Simulation summary

| Crystal | Symmetry | Method | Remark | Result | expt. |
|---|---|---|---|---|---|
| orthorhombic lanthanum rhodate | - | GGA-PBE | - | formation enthalpy -2.1 eV atom⁻¹ | - |
| hcp Dy | P63/mmc | revPBE+D3 | 4f moments left out | spin magnetic moment of Dy 0.00 μ_B | ordered moment = 10 μB (hcp, for Dy, approximate) |
| B11 TiAg | P4/nmm, no. 129 | HSEsol | - | formation enthalpy -0.1 eV atom⁻¹ | formation enthalpy = -3.199 kJ/mol, or -0.01658 eV/atom (powder, direct synthesis calorimetry) |
| Re4 Si7 | Cm, no. 8 | revTPSS | - | average volume per atom 14 Å3/atom | - |